Simulation summary

K2NiF4-type Ca$_{2}$SiO$_{4}$, (100) in-plane biaxial strain of +1%; MACE-MPA-0 (machine-learned potential); volume: 11.1 A^3/atom [lab value: unstrained Ca2SiO4 (P21/c): volume = 12.38 Å³/atom (diffraction)]
CdZrPbO$_{5}$ (space group P$\bar{1}$); SevenNet-0 (machine-learned potential); wavenumber of the lowest-lying optical phonon at the Brillouin zone centre (negative if imaginary): 56.65 cm^-1
CdHg$_{2}$MnS$_{4}$ (space group Cm); HSE (remark: not the ground state); computed E$_{g}$: 1.08 eV
Ba$_{2}$Lu$_{2}$O$_{5}$ (space group P4/mmm), pressurized to 12 GPa; HSE06+BSE; BSE refractive index at 589 nm: 2.085
In$_{2}$CO (space group R$\bar{3}$m); BEEF-vdW; density of states within about 0.2 eV of the Fermi energy: 0.158 states/eV per atom
MgYPdAg (space group F$\bar{4}$3m); r2SCAN+D3(BJ); density of states within about 0.2 eV of the Fermi energy: 0.606 states/eV per atom; average Fermi velocity: 6.414 10⁵ m/s
Ti$_{6}$PtAu (space group Pm$\bar{3}$); GGA-PBEsol; E$_{form}$: -0.55 eV atom⁻¹
InGa3Al2As6 (space group Pmm2); PET-OMAD-S (machine-learned potential); E$_{form}$: -0.32 eV atom⁻¹
HfZr$_{2}$Au (space group P4/mmm); MS-B86bl; volume: 21.1 A^3/atom
InGa$_{4}$PAs$_{4}$ (space group R3m), pressurized to 2 GPa; HSE; computed E$_{g}$: 1.07 eV
Li$_{2}$BiSbSe$_{4}$ (space group P2/m), with the lattice vectors of Li$_{2}$BiSbS$_{4}$; r2SCAN+D3(BJ) (remark: doubtful); ε(0): 61.8
1T-SnSe2 (space group P-3m1); GW (G0W0@HSE06); computed direct band gap: 2.082 eV [lab value: smallest direct gap = 1.97 eV (CdI2 type, single crystal, 77 K, allowed direct transitions, optical absorption edge)]
TaRhPtZn (space group I$\bar{4}$m2); optB86b-vdW; E$_{form}$: -0.60 eV atom⁻¹
CaMgS$_{2}$ (space group R$\bar{3}$m); PET-OMAD-S (machine-learned potential); G$_{H}$: 41.52 GPa; polycrystalline Young's modulus (Hill): 103.4 GPa; C11: 118.7 GPa; C12: 39.31 GPa; C13: 42.58 GPa; C33: 121.4 GPa
Zn$_{3}$GaO$_{4}$ (space group I$\bar{4}$2m); GGA-PBEsol; density of states within about 0.2 eV of the Fermi energy: 0.102 states/eV per atom
Hg$_{2}$Zn$_{3}$SSe$_{4}$ (space group R3m), (11$\bar{2}$0) in-plane biaxial strain of +2.4%; GGA-PBEsol (remark: without LO-TO splitting); highest phonon wavenumber at q = 0 (without LO–TO splitting): 292 cm^-1
Cr2AlB (space group P63/mmc), +1.6% uniaxial strain along [11-20]; DFT-LDA; volume: 10.9 A^3/atom
GeSi$_{8}$C (space group R3m), ε$_{biax}$ = +1.5% in the (10$\bar{1}$0) plane, all other strains zero; PET-OMat-S (machine-learned potential) (remark: without LO-TO splitting); highest phonon wavenumber at q = 0 (without LO–TO splitting): 707 cm^-1
Pb$_{3}$Zn$_{2}$STe$_{4}$ (space group Cm); r²SCAN; density ρ: 6.068 g/cm^3; mean distance to the closest neighbouring atom: 2.697 angstrom; unit cell dimension b: 4.385 angstrom; c lattice constant: 13.14 angstrom; average distance from the Pb site to its 4 nearest neighbors: 3.110 angstrom
Ta$_{2}$ZrCN$_{2}$ (space group P3m1); TPSS; computed E$_{g}$: 0.00 eV
Zr2MoCu (space group P4/mmm), on the lattice of Zr2MoAu; DFT-LDA; computed E$_{g}$: 0.00 eV
Co$_{2}$FeZn (space group P4/mmm); PET-OMat-S (machine-learned potential); bulk modulus B$_{0}$: 159 GPa
ZnV$_{2}$O$_{6}$ (space group Amm2); LDA+U (remark: doubtful); harmonic mean of the directional hole effective masses: 1.702 mₑ
SiCN$_{2}$ (space group Pmn2$_{1}$), (001) in-plane biaxial strain of +3%; r2SCAN+D3(BJ)-ATM; average high-frequency dielectric constant: 5.198; direction-averaged n(0): 2.280
Sb$_{2}$Se$_{2}$ICl (space group C2/m); r2SCAN+D3(BJ); density ρ: 5.079 g/cm^3; mean distance to the closest neighbouring atom: 2.838 angstrom; lattice parameter a: 26.44 angstrom; unit cell dimension b: 4.066 angstrom; c lattice constant: 6.962 angstrom; β angle of the conventional unit cell: 99.93 deg
GaAl$_{2}$N$_{3}$ (space group P4/nmm), pressurized to 5 GPa; MGGAC; computed E$_{g}$: 3.69 eV [lab value: GaAl2N3 (alloy, P63mc): band gap = 4.87 eV (film, optical transmittance and reflectance)]
V$_{2}$Ni$_{2}$PtPd (space group Pmm2), (100) in-plane biaxial strain of -1%; r²SCAN (remark: without LO-TO splitting); highest phonon wavenumber at q = 0 (without LO–TO splitting): 283 cm^-1
Sc$_{6}$Ga$_{2}$O (space group Fm$\bar{3}$m), with the lattice vectors of Sc$_{6}$Al$_{2}$O; GGA-PBEsol; density of states within about 0.2 eV of the Fermi energy: 0.994 states/eV per atom
Ag$_{2}$CuSn (space group P4/mmm); PET-OMat-S (machine-learned potential); C44: 20.77 GPa; VRH Poisson's ratio: 0.396; v$_{L}$ (polycrystal): 3.360 km s⁻¹; v$_{t}$ (polycrystal): 1.392 km s⁻¹; Debye temperature Θ$_{D}$ from the average sound velocity: 179.4 K
Cs2NiF6 (space group Fm-3m); DD-RSH-CAM; computed E$_{g}$: 8.35 eV
PdRuF$_{6}$ (space group R$\bar{3}$), (0001) in-plane biaxial strain of -1%; GGA-PBEsol (remark: without LO-TO splitting); highest phonon wavenumber at q = 0 (without LO–TO splitting): 557 cm^-1
BaSrScNbO$_{6}$ (space group Cm); GGA-PBEsol; average high-frequency dielectric constant: 5.115; direction-averaged n(0): 2.262